DFT results

Compound	Space group	System	Method	V/N [Å3/atom]	lab value
LaGe2BiO6	R-3m	-	PET-OMat-S (machine-learned potential)	19	-
orthorhombic MnFe₂Al₃	Cmmm	at 8 GPa	MACE-MPA-0 (machine-learned potential)	12	-
tetragonal Ag₂Bi₂ZrO₄Se₂	I4/mmm	-	rev-vdW-DF2	17	-
tetragonal BaSrZrTaO₆	P4/nmm	-	r2SCAN meta-GGA	14	-
monoclinic Ta₂SnO₆	C2/c	-1% uniaxial strain along [010]	PET-OMAD-S+D3(BJ) (machine-learned potential)	13	unstrained Ta2SnO6 (Cc): volume 12.85 Å³/atom (diffraction)
tetragonal Ru₃CoAl₄	I4/mmm	+1% biaxial strain in the (110) plane	DFT-LDA	13	-
orthorhombic C₅H₅Br₂N	Pca2₁	at 6 GPa	optB86b-vdW	10	C5H5Br2N (Pca21) at ambient pressure: volume 13.59 Å³/atom (293 K, diffraction)
orthorhombic AgAu₂In	Cmc2₁	-	r2SCAN meta-GGA	19	-
hexagonal Sb2Te	P-3m1	-3% uniaxial strain along [11-20]	rVV10	34	-
Nb5Ir7	Pmm2	+2.4% uniaxial strain along [010]	CHGNet 0.3.0 (machine-learned potential)	16	-
monoclinic In₃AlN₃As	Pm	-2.4% biaxial strain in the (100) plane	PET-OMat-S+D3(BJ) (machine-learned potential)	16	-
monoclinic Fe₂Pt₅Ni₃	C2/m	-2% uniaxial strain along [010]	MACE-MPA-0 (machine-learned potential)	14	-
monoclinic C₁₄H₂₄Ge₂	C2/m	-	rVV10	10	-
tetragonal TaPt₃	I4/mmm	-	HSE06 hybrid DFT	16	TaPt3 (Pmmn): volume 15.39 Å³/atom (diffraction)
monoclinic V₈CrMo₃	C2/m	-	PET-MAD-S 1.6 (machine-learned potential)	14	-
tetragonal ZrMn₂Pd₉	P4/mmm	+1.2% uniaxial strain along [100]	DFT (PBEsol)	15	-
orthorhombic MoMn₂B₄	Immm	-	DFT (PBEsol)	8	-
Au5Sn	R32	+3% biaxial strain in the (0001) plane	r2SCAN meta-GGA	19	unstrained Au5Sn (R32): volume 17.88 Å³/atom (diffraction)
rhombohedral BaAl₂ZrO₆	R32	at 12 GPa	SevenNet-l3i5 (machine-learned potential)	10	-
gamma-SeO₂	-	-3% biaxial strain in the (001) plane	r2SCAN+D3(BJ)	14	unstrained SeO2 (P42/mbc): volume 14.65 Å³/atom (173 K, diffraction)
ZrRu2Sn	Fm-3m	-	optB86b-vdW	17	-
hexagonal Mo₃Ru₂Ni	P-6m2	-	HSE06 hybrid DFT	14	-
rhombohedral Pt₃Te₂	R32	-0.75% biaxial strain in the (11-20) plane	DFT (PBEsol)	21	-
NiPd3Au3Al	C2	-	r2SCAN meta-GGA	15	-
monoclinic Ca₃In₂Ge₄	C2/m	-	WC	24	-
tetragonal Nb₂Si₃C₅	I-4m2	-	MACE-MPA-0 (machine-learned potential)	12	-
tetragonal Ti₂PtNiCu₂Al₂	P-4m2	-	HSE06 hybrid DFT	14	-
tetragonal PdCu₂Al₃	P4/mmm	-0.8% biaxial strain in the (001) plane	r2SCAN-L	13	-
monoclinic Lu₂Nb₂SiO₉	C2/m	-	DFT (PBEsol)	12	-
tetragonal Zn₂SeO	P-4m2	-	LAK	17	-
tetragonal InCuBi₂O₂S₂	P-4m2	-	DFT-LDA	18	-
tetragonal BaGe₂As₂	P4₂mc	-	DFT (PBEsol)	26	volume 26.26 Å³/atom (diffraction)